formula & space group & case & functional & atomic volume [A^3/atom] & measured \\
\hline
B$_6$N$_5$P & R3 & -2.4% biaxial strain in the (0001) plane & PET-OMat-S (machine-learned potential) & 6.6 & - \\
SnGe$_2$Si$_7$ & R3m & +1.5% biaxial strain in the (0001) plane & PET-MAD-S 1.6 (machine-learned potential) & 22.5 & - \\
MoCr$_2$ZrN$_4$ & P-3m1 & P3m1 order with 25% unlike pairs & DFT (LDA) & 9.2 & - \\
VNb$_2$TaO$_{10}$ & P4mm & - & DFT (PBEsol) & 17.8 & - \\
Co$_6$LuNaO$_8$ & R-3 & - & PBE+U & 11.3 & - \\
LaKTe$_2$ & R-3m & -3% uniaxial strain along [1-100] & r²SCAN+rVV10 & 38.0 & unstrained LaKTe2 (R-3m): volume 38.36 Å³/atom (diffraction) \\
ThAs2 & P4/nmm & - & DFT (r2SCAN) & 24.2 & volume 23.86 Å³/atom (diffraction) \\
M'-TaYO$_4$ & P2/c & +3% biaxial strain in the (100) plane & DFT (PBEsol) & 12.6 & unstrained TaYO4 (P2/c): volume 12.21 Å³/atom (diffraction) \\
Sc$_2$PbB$_2$O$_7$ & R32 & - & DFT (r2SCAN) & 16.8 & - \\
C14 Fe$_2$Ti & - & -2.4% biaxial strain in the (0001) plane & EAM (force field) & 12.9 & unstrained Fe2Ti (P63/mmc): volume 13.00 Å³/atom (diffraction) \\
NbPS & Immm & - & MACE-MPA-0 (machine-learned potential) & 16.3 & volume 16.08 Å³/atom (diffraction) \\
GaInAsSb & Pmm2 & -1.5% biaxial strain in the (001) plane & PET-OMAD-S (machine-learned potential) & 28.0 & - \\
Fe$_2$Ca$_3$O$_6$ & I4/mmm & - & PBE+U & 12.8 & - \\
Hf$_2$ScKO$_6$ & Amm2 & - & DFT (PBEsol) & 13.5 & - \\
SiGe2P4 & P21/m & - & PET-OMAD-S (machine-learned potential) & 22.2 & - \\
Mo$_5$ZrN$_6$ & C2/m & - & r²SCAN+rVV10 & 10.4 & - \\
HgCu$_3$C & Pm-3m & - & DFT (PBE) & 12.9 & - \\
ZnHgCdSe$_3$ & Imm2 & -1.5% uniaxial strain along [100] & MACE-MPA-0 (machine-learned potential) & 28.0 & - \\
ZnMgTe$_2$ & R3m & -1% uniaxial strain along [11-20] & vdW-DF-cx & 31.8 & - \\
NbZr$_4$HfN$_6$ & Cm & +1.5% biaxial strain in the (001) plane & DFT (r2SCAN) & 12.0 & - \\
Bi$_2$Cu$_3$Au$_3$ & Amm2 & - & PET-OMAD-S (machine-learned potential) & 18.2 & - \\
NbReS2Te2 & P-6m2 & at 4 GPa & PBE+D3(BJ) & 19.7 & - \\
NiPtFe$_2$ & Pmm2 & -1.5% biaxial strain in the (010) plane & CHGNet 0.3.0 (machine-learned potential) & 12.3 & - \\
Au$_3$CsSe$_2$ & P-3m1 & - & MACE-MPA-0 (machine-learned potential) & 34.0 & volume 29.64 Å³/atom (diffraction) \\